Simulation summary

According to LDA, GaSeTeTl (No. 156) has a computed band-gap energy of 0.0 eV.
At the PBEsol level, N3Ti2Zr (No. 139) (under uniaxial strain of -4.5% in the [100] direction, other dimensions fixed) shows a density of states within about 0.2 eV of the Fermi energy of 0.361 states/eV per atom, a strain energy of 37.25 meV per atom and a uniaxial stress (tension positive) of -26.81 GPa.
According to HSE06@PBE, SnO2 (I4/mmm) has a computed smallest direct gap of 3.607 eV. In experiments on SnO2 (rutile, P42/mnm), the band gap is 3.6 eV (direct, low temperature).
According to PBEsol, BrMg2P (No. 187) has a lowest ω_opt(Γ) (< 0 if imaginary) of 65.73 cm-1.
At the PET-OMat-S (machine-learned potential) level, CdHgS2 (No. 156) shows a Voigt–Reuss–Hill shear modulus of 16.44 GPa, an aggregate Young's modulus Y (VRH) of 44.57 GPa, a c11 of 73.90 GPa, a c12 of 42.99 GPa, a c13 of 35.89 GPa and a c33 of 85.24 GPa.
At the revPBE level, Si4GeSn3 (P2) (-2% biaxial strain in the (001) plane) shows a density of states within about 0.2 eV of the Fermi energy of 0.028 states/eV per atom.
At the PET-OMat-S (machine-learned potential) level, ZnSiS3 (R3c) shows a Voigt–Reuss–Hill shear modulus of 28.73 GPa, an aggregate Young's modulus Y (VRH) of 77.23 GPa, a c11 of 148.5 GPa, a c12 of 78.00 GPa, a c13 of 43.45 GPa and a c33 of 126.5 GPa.
At the MACE-MPA-0 (machine-learned potential) level, CNNbTa (No. 8) (remark: without LO-TO splitting) shows a highest optical phonon frequency at Γ of 688 cm-1.
According to PBEsol, HfO8Si3 (No. 5) has a density of 3.054 g cm⁻³, a ⟨dNN⟩ of 1.657 Å, a unit-cell edge length b of 7.651 Å and a β (conventional cell) of 90.14 deg.
At the rev-vdW-DF2 level, BiS3Sb (No. 160) (remark: without LO-TO splitting) shows a highest optical phonon frequency at Γ of 268 cm-1.
According to r2SCAN, K2Na2OI2 (I4/mmm) (+3.6% shear strain between [100] and [001]) has a ⟨dNN⟩ of 2.598 Å, a shortest Na–neighbor distance in the first coordination shell of 2.220 Å and a d_max from Na to its first coordination shell of 2.220 Å.
At the PBEsol level, In2N5Sc3 (No. 139) (ε_biax = +1.5% in the (110) plane, all other strains zero) (remark: doubtful: the gap is so narrow that the bands may be inverted) shows a harmonic average of the effective mass of holes over crystal directions of 0.482 m_e.
According to PBEsol, SnSiN2O (Cc) has a lowest ω_opt(Γ) (< 0 if imaginary) of 112.7 cm-1.
At the WC level, Zr2NbCN2 (Immm) (on the lattice of Ti2NbCN2) shows a density of states within about 0.2 eV of the Fermi energy of 0.282 states/eV per atom.
According to SevenNet-0 (machine-learned potential), O4SiSn (No. 4) has an E_form of -2.1 eV per atom.
According to PET-MAD-S 1.6 (machine-learned potential), Zn4SO7 (F-43m) has an aggregate compressional wave velocity VP of 6.169 km/s, an isotropic aggregate VS of 2.614 km/s and a Debye temperature from elastic constants of 390.3 K.
At the SCAN level, Bi2FeO6Sc (No. 146) (under uniaxial strain of +1.5% in the [0001] direction, other dimensions fixed) (remark: not the ground state) shows a maximum site-projected spin moment of 4.100 μ_B.
At the MACE-MPA-0 (machine-learned potential) level, B3Ta2Zr (No. 164) shows a lowest ω_opt(Γ) (< 0 if imaginary) of 120.8 cm-1.
At the rev-vdW-DF2 level, ReS4Zr (No. 187) shows a cell volume per atom of 20 Å³/atom.
At the r2SCAN level, NbO8Sc2Ta (No. 3) shows a cell volume per atom of 12 Å³/atom.
At the PET-MAD-S 1.6 (machine-learned potential) level, BaPd2PSb (P4mm) shows a Voigt–Reuss–Hill shear modulus of 23.94 GPa, an aggregate Young's modulus Y (VRH) of 62.71 GPa, a c11 of 121.4 GPa, a c12 of 12.47 GPa, a c13 of 43.92 GPa and a c33 of 61.06 GPa.
At the MACE-MPA-0 (machine-learned potential) level, CHfN2Ta2 (No. 164) shows a Voigt–Reuss–Hill shear modulus of 139.1 GPa, an aggregate Young's modulus Y (VRH) of 361.4 GPa, a c11 of 481.5 GPa, a c12 of 197.4 GPa, a c13 of 225.9 GPa and a c33 of 439.8 GPa.
At the PBEsol level, TiTa2Nb2Ru5 (P4/mmm) (at 2.5 GPa) shows a density of states within about 0.2 eV of the Fermi energy of 0.889 states/eV per atom.
At the CHGNet 0.3.0 (machine-learned potential) level, GeSi4 (No. 160) (under uniaxial strain of -1.5% in the [11-20] direction) shows a strain energy of 1.056 meV per atom and a uniaxial stress (tension positive) of -1.159 GPa.
At the HSE06@PBE level, HfZrO4 (HZO) (No. 7) shows a computed band-gap energy of 5.7 eV.
At the PET-OMat-S+D3(BJ) (machine-learned potential) level, MoS2Se2W (No. 187) (+2% (0001) biaxial strain) shows a strain energy of 11.13 meV per atom and an average in-plane stress (tensile positive) of 4.675 GPa.
According to PET-OMat-S+D3(BJ) (machine-learned potential), Al2GaInP4 (No. 160) (under uniaxial strain of -1.5% in the [0001] direction) has a cell volume per atom of 21 Å³/atom.
According to PBE, Co4Cu5Ni (No. 123) (remark: doubtful: it includes the strain energy of another functional's geometry) has an E_form of 0.3 eV per atom.
At the PBE level, chalcopyrite MgSiP2 (I-42d) (+3% biaxial strain in the (001) plane, other dimensions held) shows a computed smallest direct gap of 1.387 eV. As measured, unstrained MgSiP2 (chalcopyrite, I-42d) has a band gap of 2.34 eV (UV-vis-NIR transmittance).
At the PBEsol level, AsCaCdI (No. 25) (under uniaxial strain of +1% in the [001] direction) shows a lattice parameter a of 4.580 Å, a unit-cell edge length b of 4.845 Å, a c-axis length of 6.728 Å, a density of 3.941 g cm⁻³, a ⟨dNN⟩ of 2.745 Å and a shortest Cd–neighbor distance in the first coordination shell of 2.540 Å.
According to PET-OMAD-S (machine-learned potential), In2Ga2Al3As7 (I-4m2) (remark: without LO-TO splitting) has a highest optical phonon frequency at Γ of 366 cm-1.
According to PBE+U, Ba2Cr3LaO9 (No. 5) has a magnetization M of 0.5 Bohr magnetons per atom.